Al2GeO4F2 (Pnma): calculated and measured properties

Volume. Calculations give 10.52 Å³/atom with CHGNet 0.3.0 (machine-learned potential), 10.22 Å³/atom with PBEsol, 10.13 Å³/atom with r2SCAN and 10.18 Å³/atom with HSE06. In the lab it is 10.11 Å³/atom (302 K, diffraction).